Calculated properties

When Zn3WN4 [I-42m] is calculated with PBEsol, the bulk modulus is 161 GPa.
When Pb4H6Cl10Si4 [P-1] is calculated with HSEsol, the theoretical band gap is 3.11 eV.
When HfZrTaSe6 [Cm] is calculated with rVV10, the density of states within about 0.2 eV of the Fermi energy is 0.359 states/eV per atom, the Voigt–Reuss–Hill shear modulus is 24.48 GPa, the Hill-averaged Young's modulus is 60.51 GPa and the ν (Hill average) is 0.236.
We ran rVV10 on CHN5O3 [Cc] (-2.4% uniaxial strain along [001]) (remark: doubtful) and found that its mh* (harmonic average over directions) is 4.176 m₀.
When Sc3GeN [Pm-3m] (under 12 GPa) is calculated with r²SCAN, the density of states within about 0.2 eV of the Fermi energy is 0.503 states/eV per atom.
When CuAgIrBr6 [R3] (+2.4% biaxial (0001) strain at constant perpendicular cell length) is calculated with HSE06+D3(BJ), the magnetic moment per atom is 0.11 μB/atom.
We ran PBEsol on Co4Cu5Ni [P2/m] (ε_[100] = -0.8%, uniaxial) and found that its magnetic moment per atom is 0.70 μB/atom.
When Mg2CuGaSe4 [I-4] (under 6 GPa) is calculated with DD-r2SCANH, the threshold energy for strong absorption (10 per micrometer) is 3.680 eV, the optical reflectance for 589 nm light is 17.52 %, the n at 589 nm is 2.440, the extinction coefficient at 589 nm is 0.000, the n at 193 nm is 2.609 and the extinction coefficient at 193 nm is 1.258.
When TiVO3 [Pm-3m] is calculated with PBEsol (remark: not the ground state), the density ρ is 4.811 g cm⁻³, the average nearest-neighbor distance is 2.004 Å, the unit cell dimension a is 3.701 Å and the average distance from the V site to its 6 nearest neighbors is 1.850 Å.
When VCo6Ge6 [P6/mmm] is calculated with r²SCAN, the V/N is 12.8 Å3/atom.
We ran r2SCAN+D3(BJ) on Ag6Ge2O7 [P21] (+2% uniaxial strain along [001]) and found that its E_strained − E_unstrained is 0.503 meV per atom and its uniaxial normal stress (compression negative) is 0.542 GPa.
When LiSbO2 [P4/nmm] is calculated with MACE-MPA-0+D3(BJ) (machine-learned potential), the lowest ω_opt(Γ) (< 0 if imaginary) is -270.3 1/cm.
When NbMo7 [P4/mmm] (at 20 GPa) is calculated with r²SCAN, the density of states within about 0.2 eV of the Fermi energy is 0.487 states/eV per atom.
When Sc4In3N7 [I4/mmm] (-1% biaxial strain in the (001) plane) is calculated with PBEsol, the V/N is 11.7 Å3/atom.
When VPt4Si5 [P3m1] is calculated with r²SCAN, the density of states within about 0.2 eV of the Fermi energy is 0.334 states/eV per atom.
We ran HSE06 on BaSrHfS4 [Cmcm] and found that its energy relative to the ordered I4mm structure is 0.740 meV per atom.
We ran MACE-MPA-0 (machine-learned potential) on NaLaHf2O6 [P4/mmm] and found that its V/N is 13.8 Å3/atom.
When WZ indium phosphide (strained +1.5% in shear between [0001] and [1-100]) is calculated with HSE06, the theoretical band gap is 1.46 eV. When InP (P63mc) is measured, the band gap is 1.42 eV (nanostructure, 300 K, photoluminescence).
We ran r²SCAN on foordite tin niobate and found that its ΔEf is -2.64 eV per atom.
When tetragonal TlInTe2 [I4/mcm] (-2% biaxial strain in the (100) plane) is calculated with r²SCAN, the E_strained − E_unstrained is 4.346 meV per atom and the mean in-plane stress σ∥ (positive = tensile) is -1.026 GPa.
When ZnAl2S4 [P-3m1] is calculated with HSE06+D3, the V/N is 20.3 Å3/atom. As measured, ZnAl2S4 (Fd-3m) has a volume of 17.88 Å³/atom (diffraction).
We ran r²SCAN on Mn2ZrCSi [Cmcm] (in the ferromagnetic phase) and found that its unit cell dimension a is 3.481 Å, its c is 6.911 Å, its density ρ is 6.284 g cm⁻³ and its average nearest-neighbor distance is 2.055 Å.
When TaCu2 [Immm] is calculated with BEEF-vdW, the ΔEf is 0.18 eV per atom.
When Ti3Pt2NiSi3 [Cc] is calculated with PBEsol (remark: doubtful), the average electron effective mass is 1.44 m₀.